DFT results

| Compound | Space group | Case | Functional | Remark | Result | experiment |
|---|---|---|---|---|---|---|
| Sn2Ge3STe4 | Cm | - | TASK | - | calculated widest band gap in the vicinity of the Fermi level 1.034 eV; calculated energy gap between occupied and unoccupied states 1.034 eV | - |
| K2PbHfSe4 | P2/m | neutral Hf vacancy, 32-atom cell | r²SCAN+rVV10 | - | calculated widest band gap in the vicinity of the Fermi level 1.651 eV; calculated energy gap between occupied and unoccupied states 0.041 eV | - |
| ordered In₀.₅Al₀.₅N | P3m1, trigonal | neutral Al-on-In antisite, 36-atom cell | hybrid DFT (HSE06) | - | calculated widest band gap in the vicinity of the Fermi level 2.266 eV; calculated energy gap between occupied and unoccupied states 2.266 eV | In0.5Al0.5N (alloy, wurtzite, P63mc): optical gap = 2.56 eV (film, sputtered on sapphire, degenerate n-type 10^20-10^21 cm-3, Burstein-Moss shifted) |
| vysotskite (PdS) | P42/m | - | hybrid DFT (HSE06) | - | calculated widest band gap in the vicinity of the Fermi level 0.876 eV; calculated energy gap between occupied and unoccupied states 0.876 eV | band gap = 1.6 eV |
| GaAl₂P₃ | P3m1, trigonal | neutral P vacancy (next to 4 Al), 24-atom cell | r²SCAN+D3(BJ) | doubtful: the moment doesn't fit the electron count, so bands are partly filled on this k-mesh | calculated widest band gap in the vicinity of the Fermi level 0.633 eV; calculated energy gap between occupied and unoccupied states 0.000 eV | - |
| Mg₂C₃ | Pnnm, orthorhombic | In on the Mg site, 1 in 16 | r²SCAN+rVV10 | - | calculated widest band gap in the vicinity of the Fermi level 1.506 eV; calculated energy gap between occupied and unoccupied states 0.000 eV | - |
| K₂Ag₂TiS₄ | C222, orthorhombic | - | DD-RSH-CAM | - | calculated widest band gap in the vicinity of the Fermi level 3.369 eV; calculated energy gap between occupied and unoccupied states 3.369 eV | - |
| Sr2MnGe2O7 | P-421m | P substituting for O (site 2 of 3), 1 in 28 | r²SCAN+rVV10 | - | calculated widest band gap in the vicinity of the Fermi level 1.058 eV; calculated energy gap between occupied and unoccupied states 0.592 eV | undoped Sr2MnGe2O7 (P-421m): band gap = 3.5 eV (powder, diffuse reflectance) |
| Sb₂S₂Te | R3m, rhombohedral | - | MN12-SX | - | calculated widest band gap in the vicinity of the Fermi level 1.052 eV; calculated energy gap between occupied and unoccupied states 1.052 eV | - |
| Zn2Si2PAs3 | C2 | Sn substituting for Si, 1 in 12 | B3PW91 | - | calculated widest band gap in the vicinity of the Fermi level 2.189 eV; calculated energy gap between occupied and unoccupied states 2.189 eV | - |
| Cs₂Cd₂OSe₂ | C2/m, monoclinic | P on the Se site, 1 in 8 | hybrid DFT (HSE06) | - | calculated widest band gap in the vicinity of the Fermi level 1.133 eV; calculated energy gap between occupied and unoccupied states 0.946 eV; M_tot per cell 1 Bohr magnetons; highest spin moment of any atom 0.461 Bohr magnetons | - |
| modified spinel Zn₂SiO₄ | - | B on the Si site, 1 in 4 | DD-r²SCANH | - | calculated widest band gap in the vicinity of the Fermi level 4.101 eV; calculated energy gap between occupied and unoccupied states 1.026 eV; highest spin moment of any atom 0.424 Bohr magnetons | undoped Zn2SiO4 (willemite, R-3): band gap = 5.4 eV |
| alpha-AlF3 | R-3c | O substituting for F, 1 in 24 | DFT (r2SCAN) | - | calculated widest band gap in the vicinity of the Fermi level 5.461 eV; calculated energy gap between occupied and unoccupied states 2.161 eV | undoped AlF3 (R-3c): band gap = 11.0 eV (approximate value) |
| kyanite (Al₂SiO₅) | - | Pt on the Al site (site 4 of 4), 1 in 8 | DFT (r2SCAN) | doubtful | calculated widest band gap in the vicinity of the Fermi level 1.643 eV | undoped Al2SiO5 (kyanite, P-1): band gap = 9.4 eV (300 K, normal-incidence specular reflectance) |
| K2NiF4-type K₂ZnF₄ | - | O on the F site (6-fold site), 1 in 20 | hybrid DFT (HSE06) | - | calculated widest band gap in the vicinity of the Fermi level 3.221 eV; calculated energy gap between occupied and unoccupied states 3.221 eV; M_tot per cell 1 Bohr magnetons; highest spin moment of any atom 0.854 Bohr magnetons | - |
| CaZr2TeO8 | Cmmm | Y substituting for Ca, 1 in 4 | optB88-vdW | - | calculated widest band gap in the vicinity of the Fermi level 1.762 eV; calculated energy gap between occupied and unoccupied states 0.000 eV | - |